DFT results

BaTiOF4 in Pbcm / r2SCAN / atomic volume: 14.0 Å³/atom [measured: volume = 14.02 Å³/atom (diffraction)]
MgMo2O4 in Fd-3m, No. 227, u: 4.2, j: 0.64, double counting: following, bands: pbesol, kelvin: 600 / PBEsol+DMFT at 600 K with U = 4.2 eV and J = 0.64 eV / spectral weight on magnetic ions normalised to the total at the poorer edge of the DMFT energy gap, assigned 0 if there is no gap or a broad band sets it: 84 %